First-principles data

- LuO2Rb [R-3m], (10-11) face: DFT (r2SCAN) surface energy 0.78 J/m²
- B2VW [Amm2]: DFT (r2SCAN) root-mean-square Fermi velocity 5.32 10⁵ m/s, plasma frequency along a 5.94 eV, plasma frequency along b 4.93 eV, plasma frequency along c 6.20 eV
- rubidium stannate [Cmcm]: HSEsol volume 18.6 Å³ per atom
- plutonium monoantimonide [P4/mmm]: DFT (r2SCAN) formation energy -0.93 eV per atom [experiment: PuSb (Fm-3m): formation enthalpy -0.77732 eV/atom (298 K)]
- ZnBeO2 [I-42d]: hybrid DFT (HSE06) computed least direct gap 4.62 eV
- B6LiNb2 [P6/mmm]: r2SCAN+rVV10 bulk modulus 247 GPa
- O12Rb2TeW3 [P31c]: r2SCAN+rVV10 net magnetic moment 0.00 μB per atom
- perovskite MnO3V [Pnma]: DFT (r2SCAN) (remark: without scattering by electrons or spins) lattice thermal conductivity along a at 300 K by the Boltzmann equation in r2SCAN 4.37 W/(m K), lattice thermal conductivity along b at 300 K by the Boltzmann equation in r2SCAN 4.67 W/(m K), lattice thermal conductivity along c at 300 K by the Boltzmann equation in r2SCAN 3.78 W/(m K), mean lattice thermal conductivity with one isotope of each element at 300 K by the Boltzmann equation in r2SCAN 4.27 W/(m K), lattice thermal conductivity in its best direction at 300 K by the Boltzmann equation in r2SCAN 4.67 W/(m K)
- BeCuGaSe3 [Cc]: DFT (r2SCAN) electronic permittivity by r2SCAN 7.66
- barium nickelate [P6_3cm]: HSEsol net magnetic moment 0.00 μB per atom
- chalcopyrite copper aluminum ditelluride: r2SCANh computed least direct gap 2.29 eV, computed band gap with spin-orbit coupling 2.12 eV, density 5.25 g/cm³, energy above competing phases -58 meV/atom [experiment: band gap 2.06 eV, band gap 2.06 eV, density 5.47 g/cm³ (chalcopyrite, 298 K)]
- Ni3V2O8 [Cmce], (111) surface: r2SCAN+U+rVV10 surface energy 1.38 J/m²
- KLa2NbO6 [C2/m], (112) face: DFT (r2SCAN) surface energy 0.68 J/m²
- Mg2TeS [I-42d]: r2SCAN+rVV10 net magnetic moment 0.00 μB per atom
- Al7Ho3Pt4 [C2/m]: DFT (r2SCAN) volume 18.0 Å³ per atom
- InMg16Sr2 [R3m]: DFT (r2SCAN) formation energy -0.08 eV per atom
- Sc2O2S [P63/mmc]: an independent-particle absorption spectrum (r2SCAN, shifted to HSE06's gap) computed height of the onset of absorption above the band gap 0.63 eV, birefringence at 589 nm 0.035, refractive index at 589 nm 2.45
- Ti10Si3As3 [P-62m]: DFT (r2SCAN) shear modulus 74 GPa, Young's modulus 188 GPa
- magnesium metagermanate ilmenite: Boltzmann equation in the hybrid HSE06 share of the lattice thermal conductivity that is tunnelling between modes at 300 K by the Boltzmann equation in HSE06 2.34 %, ratio of the best direction's lattice thermal conductivity to the worst's at 300 K by the Boltzmann equation in HSE06 1.29, lattice thermal conductivity in its worst direction at 300 K by the Boltzmann equation in HSE06 13.70 W/(m K), mean width of the phonons, as a share of their frequency, at 300 K by the Boltzmann equation in HSE06 1.21 %, mean lattice thermal conductivity in HSE06 at 300 K 16.3 W/(m K)
- BrO4Y3 [Cmcm]: DFT (r2SCAN) formation energy -3.63 eV per atom
- alpha-zinc pyrovanadate: DFT (r2SCAN) net magnetic moment 0.00 μB per atom
- Mg5O6V [C2/m]: r2SCAN+U density 3.93 g/cm³, energy above competing phases 10 meV/atom
- ordered Mg0.25Zn0.75Se [I-42m]: r2SCAN's bands fitted to HSE06's (with spin-orbit coupling) band gap of the bands used, in HSE06 with spin-orbit coupling 2.56 eV
- MgBe2Te3 [Cc], temperature: 300, grain: 1: r2SCAN+rVV10 lattice thermal conductivity in its best direction at 300 K by the Boltzmann equation in r2SCAN 16.02 W/(m K), mean lattice thermal conductivity with one isotope of each element at 300 K by the Boltzmann equation in r2SCAN 17.55 W/(m K), share of the heat-carrying phonons' scattering that is by four-phonon collisions at 300 K by the Boltzmann equation in r2SCAN 10.0 %, free path beyond which half of the heat is carried at 300 K by the Boltzmann equation in r2SCAN 127.4 nm, lattice thermal conductivity along a at 300 K by the Boltzmann equation in r2SCAN 16.01 W/(m K), lattice thermal conductivity along b at 300 K by the Boltzmann equation in r2SCAN 14.65 W/(m K)